Calculated properties

TaTiPt2 (P4/mmm) by DFT-r2SCAN -> formation energy -0.71 eV per atom
Cs2TeI6 (Fm-3m) by DFT-PBEsol -> formation energy -1.04 eV per atom
Rh5Pt (P-62m) by r2SCAN-L -> volume 14.4 Å³ per atom
Fe2Co3PtNi2 (#65) by DFT-HSE06 -> density of states within about 0.2 eV of the Fermi level 0.284 states/eV per atom, spin polarisation near the Fermi level -34.75 %, largest spin moment on one atom 3.343 μB
AuBr3 (P21/c) by rev-vdW-DF2 (remark: doubtful) -> hole mass (harmonic mean over directions) 2.270 m_e
CdSnZn2O4 (Pmm2) by LMBJ -> mean electron effective mass 0.47 electron masses
La2AgGa (#225), fixed La2AgSi cell by DFT-PBEsol -> density of states within about 0.2 eV of the Fermi level 1.096 states/eV per atom, mean Fermi velocity 3.019 10⁵ m/s, shear modulus (Hill average) 14.75 GPa, Young's modulus (Hill average) 41.10 GPa, elastic constant C11 70.75 GPa, elastic constant C12 60.93 GPa
MgCu4Sn-type MgYNi4, uniaxial strain ε = +1% along [110] by PET-OMat-S (machine-learned potential) -> volume 14.3 Å³ per atom
YBiO3 (#164) by DFT-HSE06 -> computed smallest direct gap 3.405 eV [lab value: YBiO3 (defective fluorite-type cubic, Fm-3m): smallest direct gap 3.6 eV (film, spectroscopic ellipsometry and optical transmission)]
Fe3Pt12Al (P4/mmm) by DFT-PBEsol (remark: not the ground state) -> volume 14.4 Å³ per atom
Mn2Zr2CGe2 (#139) by DFT-PBEsol -> bulk modulus 178 GPa
pyrite-type GeN2 by TASK -> hole mass (harmonic mean over directions) 0.460 m_e, median energy of the optical transitions 9.872 eV
Ta2WMoSe8 (#187) by DFT (LDA) -> density of states within about 0.4 eV of the Fermi level 0.376 states/eV per atom
C18H12CuS12 (#2) by TM -> density of states within about 0.4 eV of the Fermi level 0.138 states/eV per atom
MnCoAl2 (#123) by DFT-PBEsol -> orbital moment of the most magnetic element 0.020 μB
V2Si2O7 (Fd-3m) by DFT-PBEsol -> mean electron effective mass 1.28 electron masses
Sr2CaBi2 (#36), +3% biaxial strain parallel to (001) by DFT-PBEsol -> energy relative to the unstrained cell 8.333 meV/atom, mean in-plane stress, positive in tension 1.277 GPa
Ru6AlSi (#123) by WC -> density of states within about 0.2 eV of the Fermi level 1.598 states/eV per atom
ZrFeBC (#129) by LDA+SOC (remark: not the ground state) -> net magnetic moment 0.29 μB per atom
cesium hexafluoroiridate(IV) (Cs2IrF6) (#225) by DFT-r2SCAN -> lattice constant a 9.010 Å, density 5.194 g/cm³, mean distance to the nearest neighbour 2.235 Å, shortest distance from Cs to its first shell of neighbours 3.199 Å, longest distance from Cs to its first shell of neighbours 3.199 Å
Cs4Na2SbP (#187) by PBEsol+D3(BJ) -> computed band gap 0.61 eV
orthorhombic Bi2Se3 (Pnma), -1.5% biaxial strain in the (001) plane by DFT-PBEsol (remark: doubtful) -> hole mass (harmonic mean over directions) 0.314 m_e [lab value: unstrained Bi2Se3 (R-3m): hole mass 0.12 m_e]
LaSb2O4Cl (P4/mmm) by DFT-HSE06 -> computed smallest direct gap 2.538 eV, hole mass (harmonic mean over directions) 0.764 m_e
Ga4GeSb2Se (#121) by PBE0 -> computed band gap 1.20 eV